| Formula | Symmetry | System | Theory | Remark | Result | observed |
|---|---|---|---|---|---|---|
| Ti$_4$Co$_5$Pt | No. 123 | - | SevenNet-l3i5 (machine-learned potential) | - | K$_0$ 170 GPa | - |
| SnSi$_2$C$_3$ | No. 156 | - | PET-OMat-S (machine-learned potential) | - | formation enthalpy 0.23 eV atom⁻¹ | - |
| Nb$_2$CSi | No. 59 | at 12 GPa | PBEsol | - | D(E) averaged from about 0.2 eV below to about 0.2 eV above E$_F$ 0.572 states/eV per atom | - |
| ordered Ga$_{1.5}$Al$_{0.5}$O$_3$ | No. 146 | constrained to the In$_3$AlO$_6$ lattice | PBE | doubtful | hole effective mass (harmonic mean over directions) 2.276 mₑ | - |
| InScO$_3$ | No. 156 | ε$_{biax}$ = +2.4% in the (11$\bar{2}$0) plane | vdW-DF-cx | doubtful | hole effective mass (harmonic mean over directions) 1.223 mₑ | - |
| VNbCSi | No. 160 | ε$_{biax}$ = -1% in the (0001) plane | PBE | - | a-axis lattice constant 3.011 Å; cell length c 19.66 Å; density ρ 5.936 g cm⁻³; average nearest-neighbor distance 2.222 Å; shortest Si–X distance (X in the first shell) 2.673 Å; distance from Si to its farthest first-shell neighbor 3.011 Å | - |
| WHfS2Te2 | P-6m2 | -1% biaxial strain in the (0001) plane | rev-vdW-DF2 | - | D(E) averaged from about 0.2 eV below to about 0.2 eV above E$_F$ 0.513 states/eV per atom; strain energy per atom 3.044 meV/atom | - |
| Sc2InGaO6 | P-3m1 | -1.5% uniaxial strain along [0001] | PBE | - | volume per atom 12.5 Å³ per atom | - |
| ordered Ta$_{0.5}$Nb$_{0.5}$N | No. 174 | - | r2SCAN | doubtful: it includes the strain energy of another functional's geometry | relative energy vs. P$\bar{6}$2m ordering -1.979 meV/atom | - |
| TiW$_2$ | No. 164 | - | PBEsol | - | volume per atom 15.6 Å³ per atom | - |
| ordered Hf$_{0.25}$Zr$_{0.75}$S$_2$ | No. 215 | - | PBE0@PBE | - | calculated VBM–CBM gap 2.79 eV | - |
| WC-type tantalum carbide | - | - | optB88-vdW | - | volume per atom 11.6 Å³ per atom | TaC (Fm-3m): volume = 11.04 Å³/atom (diffraction) |
| Nb$_3$AlC$_2$ | No. 194 | - | r2SCAN | - | D(E) averaged from about 0.4 eV below to about 0.4 eV above E$_F$ 0.282 states/eV per atom | - |
| CoWP | No. 62 | uniaxially strained by +0.5% along [010] | PBEsol | - | volume per atom 11.9 Å³ per atom | - |
| AuInClBr | Amm2 | - | rev-vdW-DF2 | - | density ρ 7.068 g cm⁻³; average nearest-neighbor distance 2.512 Å; a-axis lattice constant 3.564 Å; length of lattice vector b 5.517 Å; cell length c 10.21 Å; mean distance between the gold site and the 5 closest atoms 2.892 Å | - |
| MnFe$_4$Co$_3$ | No. 6 | uniaxially strained by -1% along [001] | PBEsol | - | volume per atom 11.0 Å³ per atom | - |
| Sc$_3$NiC$_4$ | No. 71 | - | PBE | - | a-axis lattice constant 3.446 Å; length of lattice vector b 4.372 Å; cell length c 11.89 Å; density ρ 4.478 g cm⁻³; average nearest-neighbor distance 1.875 Å | a = 3.411, b = 4.391, c = 11.923 Å (single crystal, single-crystal X-ray diffraction, on the paper's own axes) |
| ZrSSe | - | freestanding sheet, constrained to the PtSSe lattice | PBE | - | calculated E$_g$ (direct) 1.206 eV | - |
| SeO2 | Pmc21 | - | HSE06@PBE | - | calculated E$_g$ (direct) 5.199 eV | - |
| Hf$_2$SnGeO$_8$ | No. 65 | - | PBE | - | hole effective mass (harmonic mean over directions) 1.773 mₑ | - |
| Nb$_3$WC$_2$ | No. 8 | - | r2SCAN | - | calculated VBM–CBM gap 0.00 eV | - |
| 2H-SiC | P63mc | -1.5% biaxial strain in the (0001) plane | PET-OMat-S (machine-learned potential) | without LO-TO splitting | highest-frequency Γ mode without LO–TO splitting 819 cm⁻¹ | unstrained SiC (3C (zinc blende), F-43m): highest zone-centre phonon = 797.5 cm⁻¹ (292 K, FTIR reflectance) |
| La$_2$CoTiO$_6$ | No. 225 | - | r2SCAN | not the ground state | D(E) averaged from about 0.2 eV below to about 0.2 eV above E$_F$ 0.472 states/eV per atom; spin polarization near the Fermi level -100 %; highest spin moment of any atom 2.570 μB | La2CoTiO6 (P21/c): ordered moment = 2.88 μB (for Co, 1.5 K, neutron powder diffraction) |
| ordered Ta$_{1.5}$Nb$_{0.5}$S$_5$ | No. 6 | - | LDA | - | D(E) averaged from about 0.4 eV below to about 0.4 eV above E$_F$ 0.472 states/eV per atom | - |